Computed values

According to PBEsol, the (001) surface of C49 TiSi2 (Cmcm) (7.1 Å film) has a WF of 4.49 eV. When TiSi2 (Fddd) is measured, the work function is 3.95 eV.

At the LDA level, a V_S^0 center (next to 2 Hf and 1 Zr) in a sheet of Hf2ZrS6 (calculated in a cell of 27 atoms) shows a WF of 5.28 eV.

At the PBEsol level, a (110) slab of CoSi2 (thickness ~8 Å, Ti replacing the outermost Si atoms) shows a WF of 4.50 eV.

According to PBEsol, B2 ZrRu(110) (Pm-3m) (13.7 Å thick film) has a WF of 4.22 eV.

At the LDA level, NiAs-type NiSb(10-10) (13.6 Å thick film) shows a WF of 4.69 eV.

At the PBEsol level, W3MoSi8(010) (Immm) (3.9 Å thick film) shows a WF of 4.49 eV.

At the AM05 level, a (11-20) slab of NiAs (thickness ~7 Å, Fe replacing the outermost Ni atoms) shows a WF of 4.73 eV.

According to optB88-vdW, a 2D slab of 1T-TiSe2 (3L) has a WF of 5.54 eV.

At the BLYP level, Cu3Sn(0001) (P63/mmc) (8.5 Å thick film) shows a WF of 4.04 eV.

At the PBEsol level, the (100) surface of TiMoC (I-4m2) (6.3 Å film) shows a WF of 4.05 eV.

According to PBEsol, Mg2Sn2As3(11-20) (R3m) (4.1 Å thick film) has a WF of 4.67 eV.

According to r2SCAN+D3(BJ), ThAg2(10-11) (P6/mmm) (10.3 Å thick film) has a WF of 3.47 eV.

At the PBE level, a (100) film of W3Ge2Si4 (about 12 Å thick ({112} on the underlying tetragonal axes), with V for the outermost Si) shows a WF of 3.27 eV.

At the r²SCAN level, CrAu3(111) (Pm-3m) (9.3 Å thick film) shows a WF of 4.89 eV.

At the r²SCAN level, the (010) surface of PdNiGe2 (Pmc21) (12.0 Å film) shows a WF of 4.29 eV.

At the r²SCAN level, monoclinic CoGe(100) (5.7 Å thick film) shows a WF of 4.48 eV.

According to LDA, ScCu3(100) (I4/mmm) (7.9 Å thick film) has a WF of 4.13 eV.

At the PBE+D3(BJ) level, a sheet of 3R-NbS2 (R3m) (1 layer) shows a WF of 6.04 eV.

At the PBEsol level, the (11-20) surface of Al2CS (R3m) (5.2 Å film) shows a WF of 4.43 eV.

According to PBEsol, a (110) slab of PdSn4 (thickness ~8 Å, Ge replacing the outermost Sn atoms) has a WF of 4.41 eV.

At the PBEsol level, Nb(111) (4.8 Å thick film) shows a WF of 3.78 eV. In experiments on it, the work function is 4.36 eV (bcc, single crystal, (111) face).

According to r2SCAN+D3(BJ), a (111) film of LuH2 (about 14 Å thick, with Br for the outermost H) has a WF of 3.77 eV.

According to AM05, a (11-20) slab of SrGaAl (thickness ~11 Å, Sn replacing the outermost Al atoms) has a WF of 3.39 eV.

According to r2SCAN+rVV10, 1T-NiTe2(10-10) (10.0 Å thick film) has a WF of 4.93 eV. Experiment gives NiTe2 (P-3m1) a work function of 4.5 eV (single crystal, (0001) face, 300 K, low-energy cutoff in two-photon photoemission).